Calculated properties

crystal & symmetry & system & method & remark & result & measured \\
\hline
YIn3GaN5 & R3m, #160 & - & DFT (PBEsol) & doubtful: the gap is so narrow that the bands may be inverted & CBM effective mass 0.07 m₀ & - \\
ZnO & F-43m & +1.5% uniaxial strain along [001] & Tersoff (force field) & - & cell volume per atom 11.8 Å3/atom & unstrained ZnO (P63mc): volume 11.90 Å³/atom (293 K, diffraction) \\
Hf3ScP4 & P3m1, #156 & - & SevenNet-l3i5 (machine-learned potential) & - & ΔHf -1.35 eV per atom & - \\
RbIrS2 & R-3m, #166 & - & r2SCAN meta-GGA & - & crystallographic density Dx 6.732 g/cc; avg. NN distance rNN 2.620 Å; lattice parameter along the a axis 3.729 Å; lattice parameter c 21.00 Å; average nearest-neighbor distance at the 6-coordinate Rb site 3.221 Å & - \\
Zr6Cr3Ir2Au & Cmmm, #65 & - & r2SCAN+rVV10 & - & ΔHf -0.32 eV per atom & - \\
Co4PtAl5 & P4/mmm & +2.25% shear strain between [110] and [001] & HSE06 hybrid DFT & - & lowest q = 0 optical phonon frequency ν_opt (minus sign if imaginary) 53.62 cm-1 & - \\
CaZrCl6 & Fm-3m & - & DFT (PBEsol) & - & cell volume per atom 34.3 Å3/atom & - \\
TaNbW2Mo8 & P-1, #2 & - & DFT (PBEsol) & - & cell volume per atom 15.7 Å3/atom & - \\
Ru2RhAl3 & Cmmm, #65 & - & DFT (PBEsol) & - & cell volume per atom 13.1 Å3/atom & - \\
YZnPS & R-3m, #166 & - & HSE06+D3(BJ) & - & C13 31.89 GPa; C33 51.73 GPa; C44 22.29 GPa; polycrystalline Poisson's ratio ν (Hill average) 0.267 & - \\
Hf2GaC & P63/mmc, #194 & - & HSE06 hybrid DFT & - & calculated bandgap 0.00 eV & - \\
Pd3PtAg2S6 & P-3m1, #164 & at a pressure of 4 GPa & r2SCAN meta-GGA & without LO-TO splitting & highest Γ-point phonon frequency 353 cm-1 & - \\
CrB-type vanadium monoboride & - & +1.2% biaxial strain parallel to (100) & HSE06 hybrid DFT & without LO-TO splitting & highest Γ-point phonon frequency 755 cm-1 & - \\
cubic boron monoarsenide & - & - & DFT (PBEsol) & without LO-TO splitting & highest Γ-point phonon frequency 691 cm-1 & highest zone-centre phonon 698 cm⁻¹ (zinc blende, single crystal, 294 K, Raman spectroscopy) \\
CaCrF6 & R-3, #148 & - & DFT (PBEsol) & - & calculated bandgap 0.00 eV & - \\
cerium oxytelluride & P-3m1, #164 & - & MACE-MPA-0 (machine-learned potential) & - & lowest q = 0 optical phonon frequency ν_opt (minus sign if imaginary) 96.91 cm-1 & - \\
AlB3SbAs3 & Pm & - & DFT (PBEsol) & doubtful & CBM effective mass 0.29 m₀ & - \\
Sn2CGe & P63mc & - & DFT-LDA & - & lowest q = 0 optical phonon frequency ν_opt (minus sign if imaginary) 40.28 cm-1 & - \\
cuprous hexafluoroantimonate & R-3, #148 & - & r2SCAN meta-GGA & - & cell volume per atom 14.9 Å3/atom & - \\
β-PdCu & - & - & r2SCAN meta-GGA & without LO-TO splitting & highest Γ-point phonon frequency 213 cm-1 & - \\
NaBaAs & P4/nmm & - & r2SCAN meta-GGA & doubtful: two programs disagree under PBEsol & c-axis κ_lat at room temperature 1.537 W m⁻¹ K⁻¹ & - \\
SnB2TiS6 & R-3, #148 & +0.5% biaxial strain parallel to (0001) & HSE06 hybrid DFT & - & calculated minimum direct energy gap 1.216 eV; total energy per atom referenced to zero strain 0.367 meV/atom; mean in-plane normal stress in the tension-positive convention 0.580 GPa & - \\
BaRh2GaP & Fmm2 & - & r2SCAN+D3(BJ)-ATM+SOC & - & cell volume per atom 20.4 Å3/atom & - \\
CoNi2RhAl4 & Pmmm, #47 & - & DFT (PBEsol) & - & ΔHf -0.74 eV per atom & - \\